BeTe (R-3m) | DFT (LDA) | calculated largest spacing between adjacent energy levels near the Fermi level 1.778 eV | calculated E_LUMO − E_HOMO 1.778 eV; vs measured: BeTe (F-43m): band gap = 2.8 eV
LiCrS2 (C2/m), neutral Li_i defect, 32-atom cell | DFT (r2SCAN) | calculated largest spacing between adjacent energy levels near the Fermi level 1.546 eV | calculated E_LUMO − E_HOMO 0.000 eV
ordered Mg0.25Cd0.75Te (Pmm2), Ga_Cd defect (site 1 of 2), 1 in 12 | DD-r2SCANH | calculated largest spacing between adjacent energy levels near the Fermi level 1.336 eV | largest single-site spin moment (m_max) 0.174 μ_B
wurtzite BeO (P63mc) | TASK | calculated largest spacing between adjacent energy levels near the Fermi level 9.964 eV | calculated E_LUMO − E_HOMO 9.964 eV; vs measured: band gap = 10.4 eV
MgPb2Se3 (P-3m1), neutral V_Mg defect, 48-atom cell | hybrid DFT (HSE06) | calculated largest spacing between adjacent energy levels near the Fermi level 0.551 eV | calculated E_LUMO − E_HOMO 0.000 eV
In3GaAl4N8 (Pm), neutral V_N defect (site 1 of 8), 32-atom cell | hybrid DFT (HSE06) | calculated largest spacing between adjacent energy levels near the Fermi level 2.812 eV | calculated E_LUMO − E_HOMO 0.000 eV
rock-salt YN, Ru_Y defect, 6.25% Ru | DFT (PBEsol) | calculated largest spacing between adjacent energy levels near the Fermi level 0.601 eV | calculated E_LUMO − E_HOMO 0.000 eV; vs measured: undoped YN (Fm-3m): band gap = 1.5 eV
CdS (Cm) | DFT (LDA) | calculated largest spacing between adjacent energy levels near the Fermi level 1.038 eV | calculated E_LUMO − E_HOMO 1.038 eV; vs measured: CdS (greenockite, P63mc): band gap = 2.4 eV
VTaO4 (C2/m) | hybrid DFT (HSE06) | calculated largest spacing between adjacent energy levels near the Fermi level 2.912 eV | calculated E_LUMO − E_HOMO 2.912 eV | largest single-site spin moment (m_max) 1.585 μ_B
beta-MgMoO4, substitutional vanadium on the Mo site (site 2 of 2), 1 in 4 | hybrid DFT (HSE06) | calculated largest spacing between adjacent energy levels near the Fermi level 3.236 eV | calculated E_LUMO − E_HOMO 1.808 eV | net spin magnetic moment per cell 1 μ_B | largest single-site spin moment (m_max) 0.484 μ_B; vs measured: MgMoO4 (C2/m): optical gap = 4.97 eV (the energy at which the edge's Urbach tails converge, from 100 to 500 K, by optical absorption, on a single crystal)
M-carbon (C) (C2/m) | PBEsol+D3 | calculated largest spacing between adjacent energy levels near the Fermi level 3.519 eV | calculated E_LUMO − E_HOMO 3.519 eV; vs measured: C (diamond): band gap = 5.47 eV (near room temperature)
BeH2 (I-42d), neutral F_i defect, 48-atom cell | hybrid DFT (HSE06) | calculated largest spacing between adjacent energy levels near the Fermi level 3.270 eV | calculated E_LUMO − E_HOMO 0.000 eV
InAlAsSb (Pm) | hybrid DFT (HSE06) | calculated largest spacing between adjacent energy levels near the Fermi level 0.946 eV | calculated E_LUMO − E_HOMO 0.946 eV
CaFeO2Cl (C2/m), neutral V_Fe defect, 30-atom cell | HSEsol (remark: not the ground state) | calculated largest spacing between adjacent energy levels near the Fermi level 0.766 eV | calculated E_LUMO − E_HOMO 0.766 eV | net spin magnetic moment per cell 22 μ_B | largest single-site spin moment (m_max) 3.928 μ_B
SnSi5Ge6 (P2), neutral Sn-on-Ge antisite (next to 4 Si), 24-atom cell | hybrid DFT (HSE06) | calculated largest spacing between adjacent energy levels near the Fermi level 0.917 eV | calculated E_LUMO − E_HOMO 0.917 eV
MgCdZnSe3 (Cm), Hg_Zn defect, 1 in 6 | HISS | calculated largest spacing between adjacent energy levels near the Fermi level 2.627 eV | calculated E_LUMO − E_HOMO 2.627 eV
ScSb3Se4Te2 (P1), neutral V_Sb defect (site 2 of 3), 30-atom cell | HSE06+D3(BJ) | calculated largest spacing between adjacent energy levels near the Fermi level 1.131 eV | calculated E_LUMO − E_HOMO 0.000 eV
AsSeCl, neutral Cl vacancy in a sheet, 36-atom cell | DFT (PBEsol) | calculated largest spacing between adjacent energy levels near the Fermi level 0.618 eV | calculated E_LUMO − E_HOMO 0.095 eV
CdGa2Se2Te2 (P1), Si_Ga defect (site 1 of 2), 1 in 10 | DFT (LDA) | calculated largest spacing between adjacent energy levels near the Fermi level 1.004 eV | calculated E_LUMO − E_HOMO 0.000 eV
CsY2F7 (Cmmm), O substituting for F (site 2 of 3), 1 in 21 | hybrid DFT (HSE06) | calculated largest spacing between adjacent energy levels near the Fermi level 4.070 eV | calculated E_LUMO − E_HOMO 3.705 eV | net spin magnetic moment per cell 1 μ_B | largest single-site spin moment (m_max) 0.901 μ_B
SrBi2HfO6 (R3) | hybrid DFT (HSE06) | calculated largest spacing between adjacent energy levels near the Fermi level 4.273 eV | calculated E_LUMO − E_HOMO 4.273 eV
Sr2GdNbO6 (P2_1/c), Y_Sr defect, 12.5% Y | HISS (remark: doubtful: the cells may be in different spin or electronic states, so their differences needn't come from the stated change) | calculated largest spacing between adjacent energy levels near the Fermi level 4.471 eV
BaI2O6 (C2/c), La_Ba defect, 1 in 4 | hybrid DFT (HSE06) | calculated largest spacing between adjacent energy levels near the Fermi level 4.506 eV | calculated E_LUMO − E_HOMO 0.000 eV
Li2CaMgCl6 (R3) | hybrid DFT (HSE06) | calculated largest spacing between adjacent energy levels near the Fermi level 7.081 eV | calculated E_LUMO − E_HOMO 7.081 eV
In4Ga3Sb7 (I-4m2) | PBE0-1/3+SOC | calculated largest spacing between adjacent energy levels near the Fermi level 1.059 eV | calculated E_LUMO − E_HOMO 1.059 eV
Ga7AlP4As4 (R3m) | HSE03 | calculated largest spacing between adjacent energy levels near the Fermi level 1.828 eV | calculated E_LUMO − E_HOMO 1.828 eV
Bi2Fe4O9 (Pbam), As_Bi defect, 1 in 4 | hybrid DFT (HSE06) (remark: not the ground state) | calculated largest spacing between adjacent energy levels near the Fermi level 2.736 eV | calculated E_LUMO − E_HOMO 2.736 eV | net spin magnetic moment per cell 40 μ_B | largest single-site spin moment (m_max) 4.257 μ_B; vs measured: undoped Bi2Fe4O9 (mullite-type, Pbam): optical gap = 2.13 eV (powder, direct transition, calcined above 873 K, diffuse reflectance)
Y2Sc3In2N7 (R3m), S substituting for N (site 3 of 7), 1 in 21 | hybrid DFT (HSE06) | calculated largest spacing between adjacent energy levels near the Fermi level 1.503 eV | calculated E_LUMO − E_HOMO 0.000 eV
Na2FeBr4 (Cmmm) | hybrid DFT (HSE06) (remark: doubtful) | calculated largest spacing between adjacent energy levels near the Fermi level 3.910 eV | calculated E_LUMO − E_HOMO 3.910 eV
CaGe2O5 (Pbam), B substituting for Ge (5-fold site), 1 in 8 | hybrid DFT (HSE06) (remark: doubtful) | calculated largest spacing between adjacent energy levels near the Fermi level 2.009 eV
SnAt2, isolated sheet | HISS | calculated largest spacing between adjacent energy levels near the Fermi level 2.263 eV | calculated E_LUMO − E_HOMO 2.263 eV
YTlSSe (P63mc) | hybrid DFT (HSE06) | calculated largest spacing between adjacent energy levels near the Fermi level 1.927 eV | calculated E_LUMO − E_HOMO 1.927 eV